{"compound": "Sr24Hf3TcO32", "space_group": "Pm-3m", "method": "HSEsol", "calculated band gap [eV]": 3.48}
{"compound": "Ba₃Pb₂(BO₃)₃Br", "space_group": "C222₁, No. 20", "method": "DD-r2SCANH with spin-orbit coupling", "calculated band gap [eV]": 4.83}
{"compound": "Ti₂GaSi₃", "space_group": "Amm2, No. 38", "method": "r2SCAN", "calculated band gap [eV]": 0.00}
{"compound": "Mg₃₂Nb₁₅SbO₇₂", "space_group": "P3, No. 143", "method": "HSE06", "calculated band gap [eV]": 5.30}
{"compound": "ZrCoCu", "space_group": "Cmcm", "method": "r2SCAN", "calculated band gap [eV]": 0.00}
{"compound": "Si₂Se", "space_group": "Cmcm, No. 63", "method": "HSE06 with spin-orbit coupling", "calculated band gap [eV]": 0.49}
{"compound": "TlTe₂", "space_group": "Cmcm, No. 63", "method": "HSE06", "calculated band gap [eV]": 0.00}
{"compound": "RaCrO₄", "space_group": "I4₁/a, No. 88", "method": "HSE06", "calculated band gap [eV]": 4.15}
{"compound": "CaRh₂O₄", "space_group": "Pnma, No. 62", "method": "HSE06", "calculated band gap [eV]": 2.78}
{"compound": "Ba₃Ni₂O₆", "space_group": "I4/mmm, No. 139", "method": "r2SCAN", "calculated band gap [eV]": 0.00}
{"compound": "Ba7SrAl16O32", "space_group": "P1", "method": "r2SCAN", "calculated band gap [eV]": 4.77}
{"compound": "InGaN2", "space_group": "Pmc21", "system": "start: r²SCAN", "method": "GW (G0W0 from r2SCAN)", "calculated band gap [eV]": 1.65, "expt.": "In0.5Ga0.5N (alloy, wurtzite, P63mc): band gap = 1.75 eV (film, 295 K, optical absorption)"}
{"compound": "Sc₃SbTe₂", "space_group": "R-3m, No. 166", "method": "r2SCAN+rVV10", "calculated band gap [eV]": 0.00}
{"compound": "SrSn₃Te₄", "space_group": "R-3m, No. 166", "method": "HSE06", "calculated band gap [eV]": 0.77}
{"compound": "InSbSe", "space_group": "Pbam, No. 55", "method": "G0W0 with spin-orbit coupling", "calculated band gap [eV]": 1.17}
{"compound": "CaCu3O4", "space_group": "Pm-3n", "method": "r2SCAN+U", "calculated band gap [eV]": 0.84}
{"compound": "ordered Ba₀.₅Sr₀.₅PbO₃", "space_group": "Pmc2₁, No. 26", "method": "HSE06", "calculated band gap [eV]": 1.09}
{"compound": "Y₂WO₆", "space_group": "P2₁2₁2₁, No. 19", "method": "HSE06", "calculated band gap [eV]": 5.01}
{"compound": "rutile HfO₂", "method": "HSE06", "calculated band gap [eV]": 5.63, "expt.": "HfO2 (monoclinic, P21/c): band gap = 5.8 eV"}
{"compound": "ordered ZnSe₀.₈₇₅S₀.₁₂₅", "space_group": "F-43m, No. 216", "method": "HSE06", "calculated band gap [eV]": 2.47}
{"compound": "UNiGa", "space_group": "P-62m, No. 189", "method": "r2SCAN", "calculated band gap [eV]": 0.00, "expt.": "band gap = 0 eV (a metal, no gap)"}
{"compound": "ordered HgSn₀.₅Si₀.₅P₂", "space_group": "I-4, No. 82", "method": "HSE06", "calculated band gap [eV]": 1.25}
{"compound": "MgInF₅", "space_group": "C2/c, No. 15", "method": "r2SCAN", "calculated band gap [eV]": 5.60}
{"compound": "Mg15Zn9Se16S8", "space_group": "P1", "system": "no spin", "method": "r2SCANh", "calculated band gap [eV]": 3.65}
{"compound": "GeTe₂", "space_group": "I-42d, No. 122", "method": "G0W0 with spin-orbit coupling", "calculated band gap [eV]": 0.80, "expt.": "GeTe2 (phase not stated): optical gap = 0.82 eV (film, annealed at 100 °C, partly crystallised, Tauc plot)"}
{"compound": "BaAl2Te4", "space_group": "P4/nbm", "method": "HSE06", "calculated band gap [eV]": 2.26}
{"compound": "ZnTeO4", "space_group": "P2/c", "method": "HSE06", "calculated band gap [eV]": 2.71}
{"compound": "YAg8Al7Te16", "space_group": "I-4", "method": "HSEsol", "calculated band gap [eV]": 2.13}
{"compound": "Zn2Si2SbAs3", "space_group": "C2", "method": "r2SCAN", "calculated band gap [eV]": 1.03}
{"compound": "Zn11GeMo12O48", "space_group": "C2", "system": "no spin", "method": "r2SCANh", "calculated band gap [eV]": 0.36}
{"compound": "Ni₄₀B₁₆S", "space_group": "P1, No. 1", "system": "non-spin-polarized", "method": "r2SCAN", "calculated band gap [eV]": 0.00}
{"compound": "InCrO3", "space_group": "Pnma", "method": "HSE06", "calculated band gap [eV]": 3.08}